Simulation summary

According to LDA, U2TlSe6 in Immm, no. 71 (+3.6% (001) biaxial strain, out-of-plane dimension fixed) has a calculated band gap of 0.00 eV.

According to HSE06, Ga3B5N7P in P3m1 has a calculated smallest direct gap of 2.021 eV.

According to HSE06, Nb2Ga in I4/mmm, no. 139 has a calculated band gap of 0.00 eV.

At the r2SCAN level, V6GeGa in Pm-3, no. 200 (6 GPa) shows a net moment of 0.28 μB per atom.

According to HSE12, Li2AgAsSeS3 in Cm, no. 8 has a calculated band gap of 2.80 eV.

According to HSE06, Sc2Nb2Fe2SiGe3 in Cm (-1.5% biaxial strain in the (100) plane) has a density of states within about 0.2 eV of the Fermi level of 0.454 states/eV per atom, an energy relative to the unstrained cell of 6.597 meV/atom and a mean in-plane stress, positive in tension of -4.552 GPa.

According to HSE06, hexagonal ZnTiO3 (+1% (0001) biaxial strain) has a calculated smallest direct gap of 4.838 eV, an energy relative to the unstrained cell of 2.472 meV/atom and a mean in-plane stress, positive in tension of 4.303 GPa. Experiment gives unstrained ZnTiO3 (R-3) a band gap of 3.1 eV.

At the r2SCAN level, HgBe2Te3 in Imm2, no. 44 shows an energy of formation of -0.35 eV per atom.

According to PBEsol, MnFe3CoNi3 in Imm2, no. 44 has a volume of 10.6 Å³ per atom.

According to LDA, Ni2CuSn in Fm-3m, no. 225 has a volume of 12.5 Å³ per atom. When it is measured, the volume is 13.05 Å³/atom (diffraction).

According to LDA, CuLi8 in I4/mmm, no. 139 has a density of states within about 0.2 eV of the Fermi level of 0.473 states/eV per atom.

At the r2SCAN level, Nb3Co2Cu2 in I4/mmm, no. 139 (3 GPa) shows a volume of 14.0 Å³ per atom.